At the DFT-LDA level, lanthanum arsenate (LaAsO₄) in #141 (at a pressure of 8 GPa) shows a lowest optical phonon frequency at Γ (imaginary shown as negative) of -59.99 1/cm, a mean clamped-ion dielectric constant of 3.736, a mean long-wavelength refractive index of 1.933 and a birefringence (ne − no) of 0.081.
At the r2SCAN+rVV10 level, Ge₄SSe₂Te in #6 (ε_[100] = +1.5%, uniaxial) shows a calculated Eg^dir of 1.061 eV.
According to PET-OMAD-S (machine-learned potential), PtNi₃GeSi₃ in #6 (ε_[100] = +1%, uniaxial) has a volume of 13.0 Å3/atom.
At the DFT-LDA level, wurtzite GaP in P63mc shows a volume of 20.1 Å3/atom. When GaP (F-43m) is measured, the volume is 20.24 Å³/atom (diffraction).
At the DFT (PBE) level, HfTiZr₂O₈ in #121 (+1.5% biaxial strain in (110), no Poisson relaxation) (remark: without LO-TO splitting) shows a highest phonon wavenumber at q = 0 (without LO–TO splitting) of 711 1/cm.
At the rSCAN level, BST50 (BaSrTi₂O₆) in #99 shows a calculated band gap of 2.19 eV. In experiments on Ba0.5Sr0.5TiO3 (alloy, Pm-3m), the optical gap is 3.05 eV (film, spin-coated at 5500 rpm on Si(100), annealed 850 C, reflectance Tauc plot).
At the LAK level, monoclinic trinickel tetraselenide (under biaxial strain of +3% in the (010) plane) shows an average DOS within approximately ±0.2 eV of the Fermi level of 0.604 states/eV per atom.
According to DFT (PBEsol), Ru₇Rh₃ in #156 has a unit-cell edge length a of 2.692 angstrom, a cell length c of 21.32 angstrom, a D_calc of 12.61 g/cm³ and an average nearest-neighbour interatomic distance of 2.617 angstrom.
According to PBE+D3(BJ), SrPbF4 in P4/nmm (remark: doubtful) has a directionally averaged hole effective mass (harmonic mean) of 3.972 m_e.
At the vdW-DF-cx level, trigonal selenium (under biaxial strain of -1.2% in the (10-10) plane) shows an E_strain of 1.549 meV per atom and an average of the two in-plane principal stresses (tension taken as positive) of -0.819 GPa.
According to DFT (PBEsol), Ba3ZrTi2O9 in P4/mmm has a unit-cell edge length a of 4.057 angstrom, a cell length c of 12.07 angstrom, a D_calc of 6.207 g/cm³ and an average nearest-neighbour interatomic distance of 2.156 angstrom.
At the DFT-LDA level, SnSi₃O₈ in #156 shows a CBM effective mass of 0.79 m_e.
According to DFT-LDA, Ca₂TiNbO₆ in #123 (remark: doubtful: it includes the strain energy of another functional's geometry) has a ΔEf of -3.32 eV per atom.
At the DFT (PBEsol) level, chalcopyrite magnesium silicon phosphide (ε_[001] = +0.8%, uniaxial) (remark: without LO-TO splitting) shows a highest phonon wavenumber at q = 0 (without LO–TO splitting) of 478 1/cm.
At the DFT (PBEsol) level, a two-dimensional structure of zirconium nitride chloride (ZrNCl) (+1.2% in-plane biaxial strain) shows an electron affinity of 4.85 eV.
At the revPBE+D3(BJ) level, Sn₃Si₂Ge₅ in #160 (ε_[0001] = -0.8%, uniaxial) shows an average DOS within approximately ±0.2 eV of the Fermi level of 0.058 states/eV per atom.